rhombohedral AgFe5Ge2 in No. 160, small pair separation
functional: GGA-PBEsol
remark: doubtful
E_int of the pair (< 0 for attraction): -0.250 eV

Y3PSe2, (10-10) film, about 14 Å thick ({211} on the underlying cubic axes), with Sc for the outermost Y
functional: HISS
computed Eg: 0.0 eV

HgZn3STe3 in P3m1, (11-20) surface, 10.6 Å film
functional: LDA
remark: doubtful: it includes the strain energy of another functional's geometry
surface energy σ: 0.3 J m-2

orthorhombic VHf3CN3 in No. 38, neutral vanadium on the hafnium site (next to 1 C and 5 N), cell size N_atoms = 32
functional: r²SCAN
mean outward relaxation of the nearest neighbours around the defect: 0.008 angstrom
max. displacement of host atoms: 0.103 angstrom

TaPt2S3Se3 in Cm
functional: r²SCAN
remark: doubtful: it includes the strain energy of another functional's geometry
ΔEf: -0.6 eV/atom

rhombohedral NiBa3O4 in No. 167, Cu_Ni, substitution level 1/4
functional: r²SCAN
unit-cell parameter a: 7.835 angstrom
unit cell dimension c: 16.66 angstrom
mean dopant–neighbour distance over the 3 closest atoms: 1.862 angstrom
ΔV_atom/V_atom: 0.115 %

monoclinic Ta3HfSiGe in No. 5
functional: SevenNet-0 (machine-learned potential)
cell volume per atom: 17 Å3/atom

Ta4MoCr in P4/mmm, (110) surface, 11.2 Å film
functional: r²SCAN
average nearest-neighbor distance ⟨dNN⟩: 2.652 angstrom
distance between the top and bottom atomic planes of the slab: 9.023 angstrom
shortest nearest-neighbor distance: 2.567 angstrom

alpha-manganese dioxide, (110) slab, 6.9 Å slab
functional: HISS
remark: not the ground state
valence band maximum below the vacuum level: 9.2 eV

orthorhombic TaSc10Ge5 in No. 38, distant pair
functional: PET-MAD-S 1.6 (machine-learned potential)
E_int of the pair (< 0 for attraction): 0.208 eV

trigonal GeBi4Te7 in No. 164, Si_Te (site 2 of 4), substitution level 1/21
functional: SevenNet-l3i5 (machine-learned potential)
remark: doubtful: it includes the strain energy of another functional's geometry
energy of substitution: 2.1 eV

wurtzite manganese(II) telluride
functional: LDA
remark: not the ground state
density of states within about 0.2 eV of the Fermi energy: 0.732 states/eV per atom
avg. Fermi velocity vF: 1.362 10⁵ m/s
degree of spin polarisation around EF: -71.14 %
maximum site-projected spin moment: 4.193 μ_B
experimental value: MnTe (hexagonal NiAs type, P63/mmc): ordered moment = 4.8 μB (for Mn, neutron diffraction)

α-V2O5 in Pmmn, Ge substituting for V, 1 in 8
functional: HSE
remark: doubtful: it relaxed to a cell whose proportions differ from the given one's by over 8%
computed widest band gap in the vicinity of the Fermi level: 3.413 eV
computed gap between the highest occupied and lowest unoccupied levels: 3.413 eV
total spin moment ms of the cell: 1 μ_B
maximum site-projected spin moment: 0.806 μ_B
experimental value: undoped V2O5 (Pmmn): band gap = 2.24 eV (single crystal, semiconducting state)

FeC6N6H8O2 in C2/m, S substituting for N (next to 2 C), 1 in 12
functional: vdW-DF2
computed gap between the highest occupied and lowest unoccupied levels: 0.000 eV

tetragonal Zn2BeMgO4 in No. 121
functional: BEEF-vdW
remark: doubtful: it includes the strain energy of another functional's geometry
ΔEf: -2.1 eV/atom

monoclinic TiNi in No. 11, (100) slab, 8.4 Å slab
functional: LDA
remark: doubtful: it includes the strain energy of another functional's geometry
surface energy σ: 2.4 J m-2